Computed values

Compound, Symmetry, Method, Remark, Result, observed
monoclinic MnRhZrO5, P2_1/c, r2SCAN+U, the magnetic order is undecided, net magnetic moment μ 0.50 μ_B/atom, -
PtIrBr7, R-3, r2SCAN+rVV10, -, net magnetic moment μ 0.00 μ_B/atom, -
triclinic YScZrO5, P-1, r2SCAN, -, cohesive energy (E_coh) 7.28 eV atom⁻¹, -
V5FeNi2, P-4m2, r2SCAN, -, heat of formation -0.13 eV atom⁻¹, -
triclinic Cu3VO6, P-1, r2SCAN, -, average volume per atom 10.7 Å3/atom, -
delafossite cuprous aluminate, R-3m, r2SCAN+rVV10, -, average volume per atom 9.8 Å3/atom, volume = 10.04 Å³/atom (diffraction)
monoclinic BeB10CAs2, Cm, r2SCAN+rVV10, -, net magnetic moment μ 0.00 μ_B/atom, -
orthorhombic NaLaMn2O6, Pmma, r2SCAN+U, -, modulus of elasticity in shear 92 GPa; modulus of elasticity 236 GPa, -
HBO2, P212121, r2SCAN, -, compression modulus 86 GPa, -
monoclinic ScHf2TiFe4Sn4, Pm, r2SCAN, -, "largest atomic magnetic moment 2.65 μ_B; magnetization 0.01 T; spin polarization ratio at the Fermi energy (absolute value) 12 %; lowest energy among non-FM spin configurations, referenced to FM -72 meV per magnetic atom", -
orthorhombic Zn2OTe, Pna2_1, r2SCAN+rVV10, -, average volume per atom 18.3 Å3/atom, -
orthorhombic Li2Ca9Ni2Pd5N4, Pmm2, r2SCAN, -, compression modulus 68 GPa, -
Sc2Te3, Immm, r2SCAN+rVV10, -, average volume per atom 30.0 Å3/atom, "Sc2Te3 (Fddd): volume = 29.41 Å³/atom (298 K, diffraction)"
tetragonal Rb4Pb3Sn, I-4, r2SCAN+rVV10, -, modulus of elasticity in shear 8 GPa; modulus of elasticity 20.1 GPa, -
hexagonal Co2ZnGe, P-6m2, r2SCAN, -, net magnetic moment μ 0.00 μ_B/atom, -
orthorhombic Zn3PtO5, Pmn2_1, r2SCAN, -, heat of formation -1.31 eV atom⁻¹, -